DFT results

ScRu3Be2Al6(11-21) surface (P6/mmm) | r2SCAN | γ_surf: 1.92 J/m2
Cu2MgSiSe4 (I-42m) | r2SCAN+rVV10 | volume: 21.7 A^3/atom; vs experiment: Cu2MgSiSe4 (Pmn21): volume 21.98 Å³/atom (293 K, diffraction)
RuAs (Pm-3m), (211) surface | r2SCAN | E_vac − E_F: 4.60 eV
Na3Ge3TaSi2O14(001) surface (P1), another cut | r2SCAN (remark: may be polar) | γ_surf: 0.97 J/m2
SrO3 (Aea2) | HSE06 | theoretical direct band gap: 4.48 eV | theoretical SOC-corrected band gap: 4.48 eV
TiNb6Se13 (P6_3/m) | r2SCAN+rVV10 | volume: 21.5 A^3/atom
TiTaCo (I4mm) | PBEsol | ρ_calc: 11.01 g/cm3 | ΔE vs. competing phases: 64 meV per atom | DOS(E_F): 0.64 per eV per atom
CuGe2N3 (Cmc2_1) | r2SCAN+rVV10 | shear modulus G: 87 GPa | Young's modulus: 226 GPa
LiReN2 (P6_3/mmc) | r2SCAN | incompressibility: 202 GPa
Tl2OsO5 (P63/m) | r2SCAN | magnetic moment: 0.00 μB per atom
BiMg16ScO19 (P2_1/m) | r2SCAN+U | volume: 10.4 A^3/atom
B3AsO6 (P2_12_12_1) | r2SCAN | volume: 13.2 A^3/atom
InClF2 (Cmcm) | HSE06+D3 | theoretical energy gap: 4.67 eV
CoTi2Te4 (P2/c) | r2SCAN | magnetic moment: 0.14 μB per atom
Ga3Si4S3 (P-3m1) | optB86b-vdW | theoretical energy gap: 0.56 eV
Er6IrI10(010) surface (P-1) | r2SCAN (remark: on (010), next to Er) | r2SCAN H2* dissociation barrier: 0.93 eV | r²SCAN barrier height E_b for dissociative chemisorption of gaseous H2: 0.79 eV | r2SCAN transition-state energy for H2 dissociation: 0.79 eV
CoRhGe2 (Pmn2_1) | r2SCAN | volume: 14.2 A^3/atom
ordered HgSe0.75S0.25 (I-42m) | r2SCAN+rVV10 | volume: 28.1 A^3/atom
PdTe3 (P-3m1) | r2SCAN | shear modulus G: 17 GPa | Young's modulus: 45 GPa
SnNb2O7 (C2/c) | r2SCAN | ΔH_f: -2.58 eV/atom
Ca4Ni4MoO3(PO4)(P2O7)3 (P1) | r2SCAN+U | ΔH_f: -2.52 eV/atom
RuSO4 (Cmcm) | HSE06 | magnetic moment: 0.00 μB per atom
AgMgCdAlS4 (I-4), Pd dopant on an Ag site | the study of a defect (r2SCAN+rVV10, against HSE06's band edges) | defect formation energy at mid-gap under the most favorable growth conditions: 1.31 eV
LiZn2InSeS3 (Pmn2_1) | HSE06 | theoretical energy gap: 3.03 eV
PrMnNi4 (F-43m) | r2SCAN | shear modulus G: 46 GPa | Young's modulus: 124 GPa
Li8Cd4InSn2SbTe16 (P-4m2) | r2SCAN+rVV10 | magnetic moment: 0.00 μB per atom
Ac2NiSi (Amm2) | r2SCAN | magnetic moment: 0.00 μB per atom
KWO3F (P2_1/m) | DD-r2SCANH with spin-orbit coupling | theoretical energy gap: 7.29 eV
Nb5Pb2Te2 (Cmmm) | r2SCAN+rVV10 | mean specific surface energy of the Wulff polyhedron: 0.68 J/m2 | largest {hkl} Wulff area fraction: 59 % | ECS flatness: 3.25 | elongation of the Wulff shape: 1 | sphericity of the equilibrium crystal shape: 0.74 | ΔE_f (5 nm particle): 0.022 eV/atom
Cs2Ba4Sc20Hf2Ge6N17 (Immm) | r2SCAN (remark: the magnetic order is undecided) | magnetic moment: 0.02 μB per atom
Ta3W2Au4 (I4/mmm) | r2SCAN | incompressibility: 211 GPa
HfZr3Sn4O12 (P1) | HSEsol | theoretical direct band gap: 2.81 eV | ρ_calc: 6.79 g/cm3 | ΔE vs. competing phases: 48 meV per atom